Computed values

Formula & Space group & System & experiment & Functional & Result \\
\hline
AlB2-type VB2 & P6/mmm & - & - & r²SCAN & bulk resistivity × MFP, basal plane 7.945 10⁻¹⁶ Ω m²; ρλ along the c-axis 6.137 10⁻¹⁶ Ω m² \\
iridium & - & - & Ir (Fm-3m): product of resistivity and mean free path = 3.8 10⁻¹⁶ Ω m² (film, 295 K, by Fuchs' model, Fuchs-Sondheimer fit of resistivity against thickness) & r²SCAN & DOS near EF (about ±0.2 eV) 0.877 states/eV per atom; average vF 8.173 10⁵ m/s; directionally averaged bare plasma frequency 10.77 eV; directionally averaged resistivity–mean free path product 3.746 10⁻¹⁶ Ω m² \\
θ-tantalum nitride & P-6m2, No. 187 & +4.5% strain applied along the [0001] axis & - & GGA-PBEsol & DOS near EF (about ±0.2 eV) 0.033 states/eV per atom; strain energy 49.64 meV per atom; σ_uniaxial (tensile > 0) 32.40 GPa \\
half-Heusler HfNiSn & F-43m & at 12 GPa & HfNiSn (F-43m) at ambient pressure: thermal conductivity = 12 W/(m K) (300 K) & PET-OMAD-S (machine-learned potential) & direction-averaged lattice contribution to the thermal conductivity at room temperature 22.20 W/m-K; direction-averaged lattice contribution to the thermal conductivity at room temperature with every element isotopically pure 22.71 W/m-K \\